First-principles data

Crystal & Space group & System & observed & Theory & Remark & Result \\
\hline
zinc-blende ZnS & - & - & band gap = 3.54 eV (β, 300 K) & PBE+D3(BJ) & - & calculated VBM–CBM gap 2.18 eV \\
rhombohedral Tl$_{3}$SbS$_{3}$ & R3m & sheared by +6.75% between the [0001] and [1$\bar{1}$00] axes & unstrained Tl3SbS3 (R3m): electron mass = 0.12 m_e (10 K, from exciton line shapes in wavelength-modulated reflection) & GGA-PBE & doubtful: the k-points may have missed a band edge, or a crossing of bands & electron band mass 0.28 m_e \\
cubic LaFeO$_{3}$ (lanthanum ferrite) & Pm$\bar{3}$m & - & LaFeO3 (Pnma): formation enthalpy = -1351 kJ/mol (compiled experimental thermochemistry) & GGA-PBE & doubtful: it includes the strain energy of another functional's geometry & ΔH$_{f}$ -2.31 eV atom⁻¹ \\
zinc-blende tin carbide & - & - & - & WC & - & K$_{0}$ 122 GPa \\
orthorhombic CaCuOTe & Pmmm & - & - & SCAN & - & electronic density of states near the Fermi level (within about 0.2 eV) 0.347 states/eV per atom; mean magnitude of the group velocity on the Fermi surface 4.681 10⁵ m/s \\
orthorhombic Hf$_{2}$N$_{2}$O & Cmc2$_{1}$ & - & - & GGA-PBEsol & - & average volume per atom 19.9 A^3/atom \\
rhombohedral ordered In$_{1.5}$Ga$_{0.5}$O$_{3}$ & R3 & (0001) plane strained biaxially by +2% & - & PET-OMat-S+D3(BJ) (machine-learned potential) & - & average volume per atom 12.5 A^3/atom \\
cubic NiSe$_{2}$ (nickel diselenide) & Pa$\bar{3}$ & (111) plane strained biaxially by +1.5% & unstrained NiSe2 (pyrite, Pa-3): a = 5.96 Å, density = 6.72 g/cm³ (powder, 298 K, pycnometry) & GGA-PBEsol & - & lattice parameter a 5.867 angstrom; ρ 7.130 g/cm3; mean nearest-neighbour distance 2.419 angstrom; shortest Se–neighbor distance in the first coordination shell 2.411 angstrom; d$_{max}$ from Se to its first coordination shell 2.566 angstrom; strain component in the direction normal to (111) -1.337 % \\
tetragonal Au$_{2}$Ag$_{3}$Zn$_{3}$ & P4mm & - & - & GGA-PBEsol & doubtful & electronic density of states near the Fermi level (within about 0.2 eV) 0.278 states/eV per atom \\
trigonal BAlAsSb & P3m1 & - & - & LDA & - & average volume per atom 20.4 A^3/atom \\
rhombohedral Bi$_{2}$FeAlO$_{6}$ & R$\bar{3}$ & (0001) plane strained biaxially by +2% & - & HSE & - & magnetic moment 0.50 Bohr magnetons per atom \\
tetragonal Fe$_{2}$CoAl & P4/mmm & - & - & PET-OMat-S (machine-learned potential) & - & average volume per atom 11.9 A^3/atom \\
AlTaO4 & Cmc21 & +2.25% biaxial strain in the (001) plane & - & HSE06@PBE & - & calculated VBM–CBM gap 4.55 eV \\
PdS2 & Pbca & +2% biaxial strain in the (001) plane, other dimensions held & - & vdW-DF-cx & - & electronic density of states near the Fermi level (within about 0.4 eV) 0.246 states/eV per atom \\
Mn2PAs & P-6m2 & - & - & GGA-PBE & - & electronic density of states near the Fermi level (within about 0.2 eV) 0.676 states/eV per atom; mean magnitude of the group velocity on the Fermi surface 3.144 10⁵ m/s; electron spin polarization in an energy window around E$_{F}$ -31.01 %; maximum local spin moment 2.537 μB \\
monoclinic WNb$_{2}$SnS$_{8}$ & C2/m & - & - & PET-OMAD-S (machine-learned potential) & - & ΔH$_{f}$ -0.76 eV atom⁻¹ \\